Simulation summary

formula & symmetry & case & method & remark & cell volume per atom [Å^3/atom] & measured \\
\hline
zinc-blende copper(I) chloride & - & - & GFN1-xTB (tight binding) & - & 20.9 & volume = 19.90 Å³/atom (diffraction) \\
Nb2S5 & I4/mmm & - & PBE & - & 34.6 & - \\
wurtzite InSb & P63mc & - & SCAN & - & 34.7 & InSb (F-43m): volume = 34.12 Å³/atom (diffraction) \\
hausmannite (manganese(II,III) oxide) & - & -0.75% uniaxial strain parallel to [001] & PBE & not the ground state & 11.6 & unstrained Mn3O4 (I41/amd): volume = 11.21 Å³/atom (diffraction) \\
ordered SnCdSe0.5Te1.5 & Pmm2 & +2.4% uniaxial strain parallel to [001] & rev-vdW-DF2 & - & 29.2 & - \\
Cd3MnAs2I2 & P3m1 & ISPIN = 1 & LDA & - & 28.3 & - \\
silver cobalt oxide & R-3m & - & LAK & - & 10.9 & - \\
manganese dioxide & Pa-3 & ISPIN = 1 & PBEsol & - & 8.0 & MnO2 (P42/mnm): volume = 9.30 Å³/atom (diffraction) \\
rock-salt MgS & Fm-3m & +1.5% biaxial strain in the (111) plane & PBEsol & - & 17.7 & unstrained MgS (Fm-3m): volume = 17.61 Å³/atom (diffraction) \\
MgZn3O4 & Cm & Cm order with 46% unlike pairs & SevenNet-0 (machine-learned potential) & - & 12.4 & - \\
MgCdZn4S6 & R3m & - & MACE-MPA-0 (machine-learned potential) & - & 21.7 & - \\
HfZr2GeO8 & Amm2 & - & MACE-MPA-0 (machine-learned potential) & - & 11.4 & - \\
Au4NCl & I-4m2 & at 4 GPa & r2SCAN & - & 17.9 & - \\
Ga4P3As & Amm2 & +0.75% uniaxial strain along [100] & PET-MAD-S 1.6 (machine-learned potential) & - & 20.9 & - \\
LuAP & C2/m & 2 GPa & PBE & - & 11.5 & - \\
orthorhombic copper(II) selenide & - & - & PBE & - & 20.3 & CuSe (P63/mmc): volume = 19.31 Å³/atom (diffraction) \\